DFT results

| crystal | space group | case | functional | average volume per atom [Å3/atom] | lab value |
|---|---|---|---|---|---|
| tetragonal WPd3 | I4/mmm | uniaxial strain ε = +1% along [110] | PET-OMAD-S (machine-learned potential) | 14.6 | - |
| orthorhombic ordered InP0.8Sb0.2 | Imm2 | - | BLYP | 30.0 | - |
| PtAg | Fddd | - | EAM (force field) | 15.2 | - |
| InCu2Sn4 | R-3m | - | PBEsol | 22.5 | - |
| Ta2NbTiS8 | Pmm2 | - | r²SCAN+D3(BJ) | 19.6 | - |
| orthorhombic Mg3MoP4 | Pmn21 | - | PET-OMAD-S (machine-learned potential) | 23.5 | - |
| YInCu2O4 | R-3m | 1 + 1 superlattice | PBEsol | 14.3 | - |
| cubic Mg6SnPbNF | F-43m | - | PBEsol | 17.6 | - |
| monoclinic LaBi2As | C2/m | - | LDA | 27.0 | - |
| alpha-Ga2O3 | R-3c | +1% biaxial strain in the (10-10) plane | PBEsol | 9.9 | unstrained Ga2O3 (C2/m): volume 10.44 Å³/atom (273 K, diffraction) |
| trigonal CsPbAlCl6 | P312 | - | PBEsol | 33.8 | - |
| NbAlN2 | I41/amd | - | HSE06 | 9.6 | - |
| orthorhombic Si2CN4 | Aea2 | biaxial ε_∥ = -1%, (001) plane | SevenNet-0+D3(BJ) (machine-learned potential) | 13.1 | - |
| triclinic SbAs3O4F4 | P1 | - | r²SCAN+D3(BJ) | 16.6 | - |
| cubic HfPdAgSn | F-43m | - | r2SCAN | 18.4 | - |
| base-centered orthorhombic (BCO) NiTi | - | - | LDA | 12.8 | NiTi (P21/m): volume 13.73 Å³/atom (diffraction) |